{"formula": "α-WSi2", "xc": "SevenNet-0 (machine-learned potential)", "volume [Å³/atom]": 13.7, "experimental value": "volume = 13.48 Å³/atom (diffraction)"}
{"formula": "hexagonal GeSb4Te7", "xc": "LDA", "volume [Å³/atom]": 30.3}
{"formula": "SiSn", "sg": "Ama2", "xc": "GGA-PBEsol", "volume [Å³/atom]": 26.9}
{"formula": "Au3Ag2Cu2Al2", "sg": "P3m1", "xc": "GGA-PBEsol", "volume [Å³/atom]": 15.2}
{"formula": "HfCr3N4", "sg": "Pm-3m", "xc": "MACE-MPA-0 (machine-learned potential)", "remark": "not the ground state", "volume [Å³/atom]": 9.7}
{"formula": "NiSn3P4", "sg": "I-42m", "xc": "LDA", "volume [Å³/atom]": 22.4}
{"formula": "ordered In0.5Ga0.5As", "sg": "P3m1", "xc": "GGA-PBE", "volume [Å³/atom]": 26.7}
{"formula": "ordered Sn0.2Si0.8C", "sg": "P3m1", "case": "(0001) biaxial strain, ε = +1.6%", "xc": "LDA", "volume [Å³/atom]": 11.4}
{"formula": "La4PdNiO8", "sg": "C2/m", "case": "4.5 GPa", "xc": "PET-OMat-S (machine-learned potential)", "remark": "not the ground state", "volume [Å³/atom]": 14.3}
{"formula": "ordered Ta0.5Nb1.5CN", "sg": "Pmm2", "xc": "GGA-PBEsol", "volume [Å³/atom]": 10.9}
{"formula": "ordered AlAs0.25Sb0.75", "sg": "Amm2", "xc": "PET-OMAD-S (machine-learned potential)", "volume [Å³/atom]": 27.5}
{"formula": "ordered FeSe0.5Te0.5", "sg": "P4/nmm", "xc": "PBE+D3(BJ)", "volume [Å³/atom]": 18.8}